Calculated properties

Compound	Symmetry	System	Functional	Remark	Result	observed
chalcopyrite cadmium tin phosphide	I-42d, no. 122	[110], [001] shear strain component = +4.5%	MACE-MPA-0 (machine-learned potential)	-	minimum optical phonon frequency ω_min at the Γ point (imaginary modes negative) 51.65 cm-1	-
MnNiAl	P4/nmm, no. 129	-	r2SCAN meta-GGA	-	bulk modulus B 205 GPa	-
YTiZr	P3m1, no. 156	in the YScZr lattice	HSE06 hybrid DFT	-	DOS within ~0.2 eV of EF 1.350 states/eV per atom; average Fermi velocity 2.300 10⁵ m/s	-
nitrogen dioxide	Im-3, no. 204	at 2 GPa	HSE06+D3	-	a-axis lattice constant 7.492 Å; ρ 2.180 g/cm³; mean nearest-neighbour (NN) spacing 1.187 Å; distance from oxygen to the closest atom in its first coordination shell 1.187 Å; d_max from O to its first coordination shell 1.187 Å; volumetric change -12.52 %	NO2 (solid, Im-3) at ambient pressure: density = 1.979 g/cm³ (78 K); NO2 (Im-3) at ambient pressure: a = 7.753 Å (100 K, diffraction)
ZrV₃C₄	Pm-3m, no. 221	-	HISS+SOC	-	minimum optical phonon frequency ω_min at the Γ point (imaginary modes negative) 200.4 cm-1	-
Ba3WO6	R-3	-	r2SCAN meta-GGA	doubtful	direction-averaged hole mass mh (harmonic mean) 3.994 mₑ	-
CsKTe	R-3m, no. 166	-	GGA-PBEsol	-	CBM effective mass 0.31 mₑ	-
HfSc₃Ta₄Ga₄	I4mm, no. 107	-	r2SCAN meta-GGA	-	minimum optical phonon frequency ω_min at the Γ point (imaginary modes negative) 58.18 cm-1	-
Ge₅SnN₈	R-3m, no. 166	-	GGA-PBEsol	-	minimum optical phonon frequency ω_min at the Γ point (imaginary modes negative) 121.2 cm-1; average electronic part of the relative permittivity 7.254; mean κ_lat (T = 300 K) 31.50 W/m-K; phonon thermal conductivity perpendicular to the c-axis at room temperature 30.80 W/m-K; average lattice thermal conductivity of the isotopically pure crystal at room temperature 33.18 W/m-K; long-wavelength index of refraction (isotropic average) 2.693	-
NaCl-type indium arsenide	-	biaxial ε∥ = -1%, (001) plane	PET-OMat-S (machine-learned potential)	-	strain-induced change in total energy 2.188 meV atom⁻¹; direction-averaged in-plane stress σip (positive for tension) -1.481 GPa	-
Pb₂SnSTe₂	P-3m1, no. 164	-	HSE06 hybrid DFT	doubtful: it includes the strain energy of another functional's geometry	ΔHf -0.41 eV/atom	-
AlBN2	R3m	at 10 GPa	PET-MAD-S 1.6 (machine-learned potential)	-	mean κ_lat (T = 300 K) 82.30 W/m-K; phonon thermal conductivity perpendicular to the c-axis at room temperature 93.63 W/m-K; c-axis lattice thermal conductivity at room temperature 59.62 W/m-K; average lattice thermal conductivity of the isotopically pure crystal at room temperature 84.29 W/m-K	-
KLi₂Sb	R3m, no. 160	-	GGA-PBEsol	-	minimum optical phonon frequency ω_min at the Γ point (imaginary modes negative) 58.84 cm-1	-
Cu2AgAu	P2/m	-	HSE06 hybrid DFT	-	DOS within ~0.2 eV of EF 0.225 states/eV per atom; average Fermi velocity 11.72 10⁵ m/s	-
Mg₂Zn₃CdO₆	P1, no. 1	-	r2SCAN meta-GGA	-	cell volume per atom 12.5 Å3/atom	-
Au3AgCu2	P4/mmm	-	HSE06 hybrid DFT	-	minimum optical phonon frequency ω_min at the Γ point (imaginary modes negative) 53.23 cm-1	-